formula; symmetry; system; theory; result; observed
zirconium(IV) sulfide; Fm3̄m; -; LDA; atomic volume 19.4 Å³/atom; -
ZrWSn₂Se₄S₄; C2/m; -; revPBE; atomic volume 27.4 Å³/atom; -
fcc indium metal; -; -; rev-vdW-DF2; atomic volume 26.9 Å³/atom; In (I4/mmm): volume = 25.49 Å³/atom (diffraction)
GeBiSbTe₄; R3m; [11̄00], [112̄0] shear strain component = +1.5%; rev-vdW-DF2; "energy relative to the unstrained structure 0.630 meV per atom; shear stress τ 0.415 GPa"; -